DFT results

Pd3NiSn6 (space group P21/c) / PBEsol / electronic DOS in a window of about ±0.4 eV centered on the Fermi energy: 0.424 states/eV per atom
LaAlWO6 (space group P312) / r2SCAN / average volume per atom: 13 Å³ per atom
Fe5Co4Ni (space group P4/m) / PBEsol+DMFT / max. long-lived d moment (PM state): 2.298 μ_B / maximum short-time (τ = 0) d-shell moment: 2.605 μ_B
K2Sc2Bi2Se (space group I4/mmm), Cl substituting for Se, 1 in 5 / HSE06 / electronic DOS in a window of about ±0.4 eV centered on the Fermi energy: 0.147 states/eV per atom
La2Pt3PdSn2 (space group P3m1), (11-20) facet, 4.6 Å thin film / AM05 (remark: doubtful: it includes the strain energy of another functional's geometry) / E_surf: 1.1 J m-2
GaAl3Sb4 (space group P3m1), neutral point defect Sb(Ga), 32-site supercell / HSE06 / calculated largest eigenvalue gap in the neighborhood of the Fermi level: 0.394 eV / calculated E_gap (HOMO-LUMO): 0.394 eV
Pt (space group Fm-3m) / PBEsol / average volume per atom: 15 Å³ per atom [measured: volume = 15.08 Å³/atom (diffraction)]
Pd9ZnBi2 (space group P4/mmm), neutral Zn-on-Bi antisite, 24-atom cell / HSE06 / electronic DOS in a window of about ±0.4 eV centered on the Fermi energy: 0.499 states/eV per atom